Simulation summary

r2SCAN+rVV10 gives trigonal Ta2CTe2 (#164) a volume per atom of 19.7 Å^3/atom.
r²SCAN gives tetragonal thallium tetrafluoroaluminate (#123) a volume per atom of 14.0 Å^3/atom. Measurements on TlAlF4 (P4/mmm) find a volume of 14.36 Å³/atom (diffraction).
r²SCAN predicts that Tl5TaO5 (Cmc21) has a volume per atom of 20.3 Å^3/atom.
r²SCAN predicts that tetragonal Cs2Hg3PbBi4 intermetallic (#115) has a volume per atom of 37.1 Å^3/atom.
r²SCAN gives tetragonal titanium tantalum hydride TiTaH3 (#129) a volume per atom of 8.4 Å^3/atom.
r²SCAN gives tetragonal Sc4Ge2C (#139) a volume per atom of 19.0 Å^3/atom.
r2SCAN+rVV10 predicts that monoclinic NaBaBO3 (#12) has a volume per atom of 13.3 Å^3/atom. Experiment gives NaBaBO3 (C2/m) a volume of 13.51 Å³/atom (diffraction).
vdW-DF-cx gives BiSb (Amm2) a volume per atom of 31.1 Å^3/atom.